Calculated properties

According to DFT-HSE06, GaNi$_2$ (No. 140) (at 8 GPa) has a volume of 11.6 A^3/atom.
At the DFT-PBEsol level, CrHf$_2$N (No. 164) shows a volume of 14.6 A^3/atom.
According to DFT (LDA), C11b AlCr$_2$ (-2% uniaxial strain along [100]) has a volume of 11.8 A^3/atom.
According to GFN1-xTB (tight binding), Pd8Al (I4/mmm) has a volume of 15.4 A^3/atom.
According to vdW-DF3-opt1, Bi$_2$LaO$_4$Br (No. 123) (-0.8% uniaxial strain along [100]) has a volume of 18.2 A^3/atom.
According to vdW-DF3-opt1, Al$_2$NP (No. 156) (at 7.5 GPa) has a volume of 14.3 A^3/atom.
According to DFT-r2SCAN, PdCuZn2 (P4/mmm) has a volume of 13.3 A^3/atom.
At the HISS level, Al$_2$PSb (No. 160) shows a volume of 24.4 A^3/atom.
According to PET-MAD-S 1.6 (machine-learned potential), Sn$_6$VTa$_5$ (No. 12) has a volume of 22.5 A^3/atom.
According to vdW-DF3-opt1, C$_3$ClN (No. 11) has a volume of 16.4 A^3/atom.
Measurements on TaKO3 (Pm-3m) find a volume of 12.69 Å³/atom (298 K, diffraction). According to BLYP, cubic perovskite TaKO$_3$ has a volume of 13.4 A^3/atom.
According to DFT-PBEsol, Cd$_3$MgSeTe$_3$ (No. 8) has a volume of 32.4 A^3/atom.
According to DFT-PBEsol, YHf2Ir2 (Fmmm) has a volume of 21.2 A^3/atom.
At the rSCAN level, Al$_4$PAsSb$_2$ (No. 115) shows a volume of 25.3 A^3/atom.
At the DFT-r2SCAN level, Al$_2$AuPt (No. 225) shows a volume of 15.1 A^3/atom.
According to PET-MAD-S 1.6 (machine-learned potential), CdSr$_2$Sb$_2$ (No. 36) (+0.5% uniaxial strain along [001]) has a volume of 33.8 A^3/atom.
Measurements on unstrained NbKO3 (P4mm) find a volume of 12.98 Å³/atom (diffraction). At the DFT-r2SCAN level, tetragonal NbKO$_3$ (+1% uniaxial strain along [001]) shows a volume of 13.1 A^3/atom.
At the DFT-PBEsol level, K$_2$Fr$_2$OBr$_2$ (No. 139) shows a volume of 35.8 A^3/atom.
At the optB86b-vdW level, NiCaSi$_2$ (No. 166) shows a volume of 17.3 A^3/atom.
According to DFT-HSE06, GaAlSc$_6$Si$_4$ (No. 12) has a volume of 18.6 A^3/atom.
At the r2SCAN-L level, Al$_5$PtCd (No. 123) shows a volume of 17.6 A^3/atom.
At the HSE06+D3(BJ) level, Sn$_2$S$_3$Te (No. 12) shows a volume of 24.0 A^3/atom.
According to DFT (LDA), Ga2AlP2Sb (Cm) has a volume of 22.4 A^3/atom.
Experimentally, unstrained BaNiO3 (P63/mmc) has a volume of 13.20 Å³/atom (diffraction). According to SevenNet-0 (machine-learned potential), 2H-BaNiO3 (P63/mmc) (-3% uniaxial strain along [0001]) has a volume of 13.4 A^3/atom.